Simulation summary

- In3Sn2GeSb3 (space group R3, #146): SevenNet-l3i5 (machine-learned potential) cell volume per atom 29.7 Å³ per atom
- CrVO4-type InPO4 (space group Cmcm): r²SCAN+D3(BJ) (remark: doubtful: it relaxed to a cell whose proportions differ from the given one's by over 8%) cell volume per atom 11.3 Å³ per atom [experiment: volume 11.75 Å³/atom (diffraction)]